Calculated properties

orthorhombic CTe2 [Pbcn], +1.6% biaxial strain parallel to (001) by HSEsol → computed bandgap 1.68 eV
monoclinic ordered Ba1.5Sr0.5MgSi2O7 [Cm], ε_[010] = +3%, uniaxial by HSE06 → computed bandgap 6.11 eV
trigonal Hf2ZrNbS8 [P3m1], P = 4 GPa by HSE06+D3(BJ) → computed bandgap 0.00 eV
C10H18 [P21/c], at 0.5 GPa by HSE06+D3 → computed bandgap 7.57 eV
monoclinic C8H7NO2 [P21] by evGW0@r²SCAN → computed bandgap 4.84 eV
triclinic Hg6TeSe5 [P1] by HSE12s → computed bandgap 0.99 eV
cubic Ba3BiO [Pm-3m], +2% (111) biaxial strain, out-of-plane dimension fixed by vdW-DF3-opt1 → computed bandgap 0.00 eV
tetragonal YLuZr6Cu4 [I4mm] by HSEsol → computed bandgap 0.00 eV
Y2TiAg6 [P6/mmm] by LDA → computed bandgap 0.00 eV
tetragonal Sc3Pt2In [P4/mmm] by GGA-PBEsol → computed bandgap 0.00 eV
tetragonal Fe5Pt4Ni4 [I4/m], P = 8 GPa by r²SCAN → computed bandgap 0.00 eV
monoclinic Sc3GaAl2N6 [Cm], ε_[001] = -1.6%, uniaxial by BLYP → computed bandgap 2.36 eV
trigonal SnZn5Se2Te4 [P3m1] by PBEsol0 → computed bandgap 1.08 eV
La2Zr2O7 pyrochlore, +1.2% biaxial strain parallel to (111) by GGA-PBEsol → computed bandgap 3.86 eV
monoclinic WSn3S5Se3 [Cm] by mBEEF → computed bandgap 0.00 eV
ZnGe2O5 [C2/c] by GW (G0W0@r²SCAN) → computed bandgap 4.37 eV
tetragonal AgAlGeS4 [I-4], ε_[001] = +1%, uniaxial by SCAN0 → computed bandgap 4.12 eV
K2PdHg2Cl8 [C2/m], -1.5% biaxial strain in the (100) plane by HSE06 → computed bandgap 3.41 eV
α-CdP2, P = 1 GPa by LDA → computed bandgap 1.33 eV; vs measured: CdP2 (P43212) at ambient pressure: band gap 2.06 eV (single crystal, 300 K)
CdMoF6 [R-3], -1.6% biaxial strain in the (0001) plane by r²SCAN+rVV10 → computed bandgap 0.53 eV
trigonal CuTiF6 [P-31c] by PBEsol+DMFT → computed bandgap 3.69 eV
triclinic C10H15N3O8 [P1] by HSE06+D3 → computed bandgap 5.93 eV
tetragonal SrLa4Mg [P4/mmm] by HISS → computed bandgap 0.00 eV
monoclinic MoP2 [C2/m] by optB88-vdW → computed bandgap 0.00 eV; vs measured: MoP2 (orthorhombic Cmc21): band gap 0 eV (metallic, no gap)